{"compound": "ZrNbRu2Si2", "space_group": "Pm", "system": "+2% uniaxial strain along [100]", "method": "DFT (PBE)", "lattice parameter a [Å]": 6.737, "b [Å]": 3.695, "lattice parameter c [Å]": 11.23, "density [g cm⁻³]": 7.881, "average nearest-neighbor distance ⟨d_NN⟩ [Å]": 2.552, "shortest bond length from Nb to its first coordination sphere [Å]": 2.652}
{"compound": "ordered Hf₀.₇₅Zr₀.₂₅O₂", "space_group": "Cmmm, #65", "system": "P = 5 GPa", "method": "DFT (PBEsol)", "calculated energy band gap [eV]": 3.49}
{"compound": "CO₂", "space_group": "P6₂22, #180", "method": "SevenNet-l3i5 (machine-learned potential)", "formation enthalpy [eV per atom]": -0.60}
{"compound": "ordered Sn₀.₅Ge₀.₅Se₀.₅Te₀.₅", "space_group": "Pmc2₁, #26", "method": "DFT (LDA)", "remark": "doubtful: the gap is so narrow that the bands may be inverted", "harmonic average of the effective mass of holes over crystal directions [m₀]": 0.271}
{"compound": "barium lead zirconium oxide BaPbZr₂O₆", "space_group": "P4/mmm, #123", "method": "DFT (PBE)", "atomic volume [A^3/atom]": 14.9}
{"compound": "bismuth vanadium carbide BiVC₂", "space_group": "P3m1, #156", "method": "PBE+D3(BJ)", "atomic volume [A^3/atom]": 15.3}
{"compound": "CuO", "space_group": "P63mc", "method": "DFT (PBEsol)", "lowest optical phonon frequency at Γ (imaginary shown as negative) [1/cm]": 66.58}
{"compound": "PbSnO2", "space_group": "P4mm", "method": "HSE06@PBE", "calculated minimum direct energy gap [eV]": 2.494}
{"compound": "NaMnOF₃", "space_group": "P2₁, #4", "method": "DFT (r2SCAN)", "maximum site-projected spin moment [Bohr magnetons]": 2.930}
{"compound": "L12 Ni₃Ge", "method": "vdW-DF2", "compression modulus [GPa]": 157}
{"compound": "magnesium indium germanide MgInGe", "space_group": "F4̄3m, #216", "method": "DFT (PBEsol)", "bulk resistivity × MFP, directional mean [10⁻¹⁶ Ω m²]": 8.746}
{"compound": "ruthenium cobalt nickel silicide RuCo₂NiSi₈", "space_group": "R3m, #160", "system": "(0001) in-plane biaxial strain of +0.75%", "method": "DFT (PBE)", "remark": "doubtful", "energy difference ΔE with respect to the unstrained lattice [meV per atom]": 1.365}
{"compound": "ordered Ga₀.₇₅Al₀.₂₅P₀.₇₅As₀.₂₅", "space_group": "Cm, #8", "system": "(001) in-plane biaxial strain of +2.4%", "method": "GFN1-xTB (tight binding)", "atomic volume [A^3/atom]": 22.9}
{"compound": "Al2PAs", "space_group": "P-4m2", "system": "+5.4% shear strain between [100] and [001]", "method": "DFT (LDA)", "energy difference ΔE with respect to the unstrained lattice [meV per atom]": 11.41, "stress in shear [GPa]": 3.205}
{"compound": "ordered Sn₀.₅Ge₀.₅O₂", "space_group": "Pnc2, #30", "system": "(001) in-plane biaxial strain of +1.5%", "method": "DFT (r2SCAN)", "atomic volume [A^3/atom]": 10.7}
{"compound": "ordered IrAuGa₁.₅Al₁.₅", "space_group": "Pm, #6", "method": "PET-MAD-S 1.6 (machine-learned potential)", "Voigt–Reuss–Hill shear modulus [GPa]": 55.02, "Young's modulus E in the Hill approximation [GPa]": 145.1}
{"compound": "TiWO5", "space_group": "Pmn21", "system": "-0.75% biaxial strain in the (100) plane", "method": "DFT (PBE)", "calculated minimum direct energy gap [eV]": 1.485}
{"compound": "ordered In₀.₅Ga₀.₅P₀.₇₅Sb₀.₂₅", "space_group": "Amm2, #38", "system": "[001], [010] shear strain component = +3%", "method": "PET-OMat-S (machine-learned potential)", "energy difference ΔE with respect to the unstrained lattice [meV per atom]": 2.866, "stress in shear [GPa]": 1.204}
{"compound": "Pb₃P₂As₄Cl₄", "space_group": "P3m1, #156", "method": "rev-vdW-DF2", "remark": "doubtful", "electronic density of states near the Fermi level (within about 0.4 eV) [states/eV per atom]": 0.222}
{"compound": "Hg₂ZnS₂Se", "space_group": "P3m1, #156", "system": "-1% [11̄00] uniaxial strain", "method": "PET-OMat-S (machine-learned potential)", "remark": "without LO-TO splitting", "maximum zone-center phonon frequency (no LO-TO splitting) [1/cm]": 272}
{"compound": "bismuth sulfide Bi₂S₃", "space_group": "R3̄m, #166", "system": "-1% [112̄0] uniaxial strain", "method": "PBEsol+D3(BJ)", "calculated minimum direct energy gap [eV]": 0.271, "measured": "Bi2S3 (Pnma): smallest direct gap = 1.7 eV (electrodeposited film)"}
{"compound": "Fe4Zn13Si4", "space_group": "F-43m", "method": "DFT (PBE)", "formation enthalpy [eV per atom]": -0.09}
{"compound": "strontium lead hafnium oxide SrPbHf₂O₆", "space_group": "I4̄2m, #121", "method": "DFT (LDA)", "atomic volume [A^3/atom]": 13.3}
{"compound": "ordered Sn₀.₂₅Ge₀.₅Si₀.₂₅O₂", "space_group": "Pmmm, #47", "system": "(001) in-plane biaxial strain of -1.5%", "method": "DFT (PBE)", "atomic volume [A^3/atom]": 9.8}
{"compound": "open-framework Si (Si24)", "method": "PET-OMAD-S (machine-learned potential)", "atomic volume [A^3/atom]": 21.6, "measured": "Si (Fd-3m): volume = 20.02 Å³/atom (diffraction)"}
{"compound": "GeSi₅", "space_group": "P3m1, #156", "system": "P = 2 GPa", "method": "HSE06@PBE", "calculated minimum direct energy gap [eV]": 1.922}
{"compound": "Cs₂PbCl₃I₃", "space_group": "R3m, #160", "method": "DFT (PBE)", "formation enthalpy [eV per atom]": -1.35}
{"compound": "fcc Th", "system": "relaxed from I4/mmm", "method": "DFT (PBEsol)", "compression modulus [GPa]": 59, "measured": "bulk modulus = 57.7 GPa (cubic, 298 K)"}
{"compound": "alpha-quartz GeO₂", "method": "DFT (PBE)", "m_e* [m₀]": 0.41}
{"compound": "GaAl2AsSb2", "space_group": "P3m1", "system": "-2.25% biaxial strain in the (0001) plane", "method": "GW (G0W0 from PBE)", "calculated minimum direct energy gap [eV]": 0.804}
{"compound": "rhombohedral MoS₂", "method": "DFT (LDA)", "remark": "without LO-TO splitting", "maximum zone-center phonon frequency (no LO-TO splitting) [1/cm]": 470, "measured": "MoS2 (P63/mmc): highest zone-centre phonon = 470 cm⁻¹ (300 K, infrared reflectivity)"}
{"compound": "CuAl3", "space_group": "P4/mmm", "method": "DFT (PBEsol)", "formation enthalpy [eV per atom]": -0.10}